MACE-MPA-0 (machine-learned potential) gives hafnium tungsten nitride (HfWN) (space group P31m) (remark: without LO-TO splitting) a top zone-centre optical mode of 432 cm^-1. SevenNet-l3i5 (machine-learned potential) gives LaNi2Mg (space group R-3m) (remark: without LO-TO splitting) a top zone-centre optical mode of 311 cm^-1. SevenNet-0 (machine-learned potential) predicts that V3Mo5 (space group P4/mmm) (remark: without LO-TO splitting) has a top zone-centre optical mode of 223 cm^-1. r2SCAN gives scandium indium aluminum nitride (Sc2InAlN4) (space group C2/m) (uniaxial [100] strain of -2.4%, laterally clamped) (remark: without LO-TO splitting) a top zone-centre optical mode of 685 cm^-1. MACE-MPA-0 (machine-learned potential) gives the Co-Al-Cu compound CoAlCu (space group I4mm) (remark: without LO-TO splitting) a top zone-centre optical mode of 284 cm^-1. MACE-MPA-0 (machine-learned potential) gives niobium hafnium carbide (NbHf3C4) (space group Pmmm) (remark: without LO-TO splitting) a top zone-centre optical mode of 672 cm^-1. PET-OMat-S (machine-learned potential) predicts that MgCdZn2 (space group I-4m2) (remark: without LO-TO splitting) has a top zone-centre optical mode of 220 cm^-1. SevenNet-l3i5 (machine-learned potential) gives Sn3InO (space group Pm-3m) (+2% biaxial strain in the (001) plane) (remark: without LO-TO splitting) a top zone-centre optical mode of 101 cm^-1. r2SCAN gives In2Al5As4P3 (space group R3m) (+1% biaxial strain parallel to (0001)) (remark: without LO-TO splitting) a top zone-centre optical mode of 446 cm^-1. PBEsol predicts that the Y-Os-Zn compound Y3OsZn2 (space group P4/mmm) (remark: without LO-TO splitting) has a top zone-centre optical mode of 205 cm^-1. r2SCAN gives LuPd2Sn (space group Fm-3m) (+0.75% shear strain between [001] and [110]) (remark: without LO-TO splitting) a top zone-centre optical mode of 137 cm^-1. r2SCAN gives aluminum indium phosphide (AlIn3P4) (space group P-43m) (uniaxial [111] strain of -3%, laterally clamped) (remark: without LO-TO splitting) a top zone-centre optical mode of 422 cm^-1. Stillinger-Weber (force field) predicts that Hg2Zn3SSe4 (space group R3m) (+1.2% biaxial strain parallel to (11-20)) (remark: without LO-TO splitting) has a top zone-centre optical mode of 403 cm^-1. PET-MAD-S 1.6 (machine-learned potential) gives Ba4SrAu2S7O (space group Cm) (+1.5% biaxial strain in the (100) plane) (remark: without LO-TO splitting) a top zone-centre optical mode of 484 cm^-1. r2SCAN predicts that rock-salt magnesium selenide (space group Fm-3m) (-2% [111] uniaxial strain) (remark: without LO-TO splitting) has a top zone-centre optical mode of 190 cm^-1. r2SCAN gives KMgCuS2 (space group P2/c) (+4.5% shear strain between [001] and [010]) (remark: without LO-TO splitting) a top zone-centre optical mode of 415 cm^-1. PBEsol predicts that dipalladium silicide (space group P4/nmm) (remark: without LO-TO splitting) has a top zone-centre optical mode of 447 cm^-1. PBEsol gives the Y-Ag-Sn compound Y2AgSn (space group Fm-3m) (remark: without LO-TO splitting) a top zone-centre optical mode of 155 cm^-1. r2SCAN+D3(BJ) gives Pt2S3Te (space group P3m1) (-1.5% biaxial strain parallel to (0001)) (remark: without LO-TO splitting) a top zone-centre optical mode of 338 cm^-1. HSE06+D3(BJ) predicts that PF3 (space group Ama2) (at 2 GPa) (remark: without LO-TO splitting) has a top zone-centre optical mode of 870 cm^-1. EAM (force field) gives Pt3Au2Cu (space group P-3m1) (remark: without LO-TO splitting) a top zone-centre optical mode of 229 cm^-1. r2SCAN gives Pb3Se2Te (space group P21/m) (remark: without LO-TO splitting) a top zone-centre optical mode of 141 cm^-1. r2SCAN+D3(BJ) gives In4SeS3 (space group Cm) (remark: without LO-TO splitting) a top zone-centre optical mode of 310 cm^-1. HSE06+D3(BJ) gives copper(I) dicyanamide (space group Cmcm) (remark: without LO-TO splitting) a top zone-centre optical mode of 2462 cm^-1. In the lab, CuC2N3 (Cmcm) shows a highest zone-centre phonon of 2294 cm⁻¹ (powder, Raman and infrared spectroscopy). PBEsol predicts that the W-Ti compound W3Ti (space group P4/mmm) (remark: without LO-TO splitting) has a top zone-centre optical mode of 303 cm^-1. SevenNet-0 (machine-learned potential) predicts that the Ta-Ni-Al compound TaNi3Al2 (space group P4/mmm) (remark: without LO-TO splitting) has a top zone-centre optical mode of 278 cm^-1. SevenNet-l3i5 (machine-learned potential) predicts that calcium platinum boride (Ca2PtB) (space group R3m) (remark: without LO-TO splitting) has a top zone-centre optical mode of 357 cm^-1. r2SCAN predicts that the Sr-Ca-La-Ni compound SrCa2LaNi (space group P4/mmm) (-0.75% biaxial strain parallel to (100)) (remark: without LO-TO splitting) has a top zone-centre optical mode of 191 cm^-1. PBEsol gives In2GaP2As (space group I-4m2) (+3% biaxial strain in the (001) plane) (remark: without LO-TO splitting) a top zone-centre optical mode of 310 cm^-1. LDA gives Ga2AlBSb4 (space group P-42m) (remark: without LO-TO splitting) a top zone-centre optical mode of 488 cm^-1. PBEsol gives the W-Au compound WAu4 (space group R-3m) (remark: without LO-TO splitting) a top zone-centre optical mode of 170 cm^-1. BEEF-vdW predicts that calcium magnesium gold silicide (CaMgAu2Si) (space group I-4m2) (remark: without LO-TO splitting) has a top zone-centre optical mode of 270 cm^-1.